First-principles data

| Formula | Symmetry | Case | Functional | Remark | Result | experiment |
|---|---|---|---|---|---|---|
| Pt3Se4S2 | - | ultrathin sheet | PBEsol | - | valence band maximum below the vacuum level 5.88 eV | - |
| Fe2GaN | P21 | +2% biaxial strain in the (010) plane | PBEsol | - | density of states within about 0.2 eV of the Fermi energy 0.645 states/eV per atom; spin polarization near the Fermi level -55.02 %; largest single-site spin moment (m_max) 1.686 μB; E_strained − E_unstrained 6.628 meV atom⁻¹; mean in-plane normal stress in the tension-positive convention 4.941 GPa | - |
| BaPb2Bi2 | P-3m1 | - | LDA | - | ρ 8.813 g/cm^3; mean NN distance 3.219 Å; lattice constant a 5.565 Å; c-axis length 6.813 Å; ⟨d⟩ from the Pb site to its 4 NNs 3.207 Å | - |
| InGaNAs | P3m1 | - | MACE-MPA-0 (machine-learned potential) | - | lowest Γ-point phonon frequency excluding acoustic modes (imaginary reported as negative) 69.97 cm⁻¹ | - |
| alpha-GeTe | R3m | +1.6% biaxial strain in the (0001) plane | PET-MAD-S 1.6 (machine-learned potential) | without LO-TO splitting | highest Γ-point phonon frequency 140 cm⁻¹ | unstrained GeTe (rhombohedral, R3m): highest zone-centre phonon 122 cm⁻¹ (A1 mode, Raman) |
| GaAl2N3 | Cm | ε_[100] = +1%, uniaxial | PBE | - | lattice constant a 11.69 Å; cell length b 3.151 Å; c-axis length 7.459 Å; ρ 4.145 g/cm^3; mean NN distance 1.916 Å; shortest Al nearest-neighbour distance 1.900 Å | - |
| rutile GeO2 | P42/mnm | at 5 GPa | PBEsol | - | lowest Γ-point phonon frequency excluding acoustic modes (imaginary reported as negative) 142.8 cm⁻¹; mean clamped-ion dielectric constant 4.300; mean long-wavelength refractive index 2.074 | GeO2 (P42/mnm) at ambient pressure: electronic permittivity 4.4 (along c); GeO2 (tetragonal, rutile, P42/mnm) at ambient pressure: refractive index 2.05 |
| InGaO3 | R-3 | ε_[11-20] = -3%, uniaxial | PBE | - | atomic volume 11.5 Å3/atom | unstrained InGaO3 (P63/mmc): volume 11.42 Å³/atom (diffraction) |
| SiGe | P63/mmc | - | PET-MAD-S 1.6 (machine-learned potential) | - | GH 32.68 GPa; Young's modulus E in the Hill approximation 86.79 GPa; energy relative to the P3m1 phase 478.4 meV atom⁻¹ | - |
| Pb2ZrTiO6 (PZT 50/50) | I4/m | - | PBE+U | - | hole effective mass (harmonic mean over directions) 0.728 m₀ | - |
| CrNb3S6 | P6322 | spins alternating (0001) planes | PBEsol | - | net magnetic moment μ 0.00 μB per atom | CrNb3S6 (P6322): net moment 0.29 μB/atom (give or take 0.1, with its helix polarised by a field, at a low temperature, by magnetometry, on a single crystal) |
| α-gallium oxide | R-3c | ε_[0001] = -2%, uniaxial | PBEsol | - | atomic volume 9.6 Å3/atom | unstrained Ga2O3 (C2/m): volume 10.44 Å³/atom (273 K, diffraction) |
| Sr2AlNbO6 | P4/mmm | - | WC | doubtful: it includes the strain energy of another functional's geometry | enthalpy of formation -3.05 eV per atom | - |
| CoNiSi4 | R-3m | ε = +2% along [11-20], all other strain components zero | PBEsol | - | mean NN distance 2.288 Å; shortest Si nearest-neighbour distance 2.253 Å; largest Si–ligand distance in the first coordination shell 2.697 Å | - |
| BaCaTi2O6 | P4/mmm | - | HSEsol | - | calculated Eg^dir 3.530 eV | - |
| MnRh3B2C2 | P-6m2 | ε_[0001] = -1.2%, uniaxial | LDA | - | calculated band-gap energy 0.00 eV | - |
| Sc3C2Cl | P-3m1 | - | SevenNet-0 (machine-learned potential) | - | lowest Γ-point phonon frequency excluding acoustic modes (imaginary reported as negative) 113.5 cm⁻¹ | - |
| GaS (gallium(II) sulfide) | - | ultrathin sheet, lattice parameters set to GaSe values | PBE+D3 | - | lowest Γ-point phonon frequency excluding acoustic modes (imaginary reported as negative) 68.36 cm⁻¹ | - |
| SnCdO2 | Cm | - | HSE06@PBE | - | calculated Eg^dir 2.114 eV | - |
| Al3Se2S | - | ultrathin sheet | PBEsol | doubtful | hole effective mass (harmonic mean over directions) 2.710 m₀ | - |
| La2FeScO6 | R-3 | ε_[0001] = +1.5%, uniaxial | PBE | doubtful: the run may have ended in a false, metastable or unconverged electronic or spin state | net magnetic moment μ 0.10 μB per atom | - |
| Mo4SeTe7 | P3m1 | +1.5% biaxial strain parallel to (0001), zero out-of-plane strain | HSE06@PBE | - | calculated band-gap energy 0.73 eV | - |
| Rb12IClBr10 | C2/m | - | HSE06@PBE | - | calculated band-gap energy 4.78 eV | - |
| BiSb (bismuth antimonide) | P63mc | - | MS2 | - | mean magnitude of the group velocity on the Fermi surface 3.635 10⁵ m/s; energy relative to the P2/m phase 174.0 meV atom⁻¹ | - |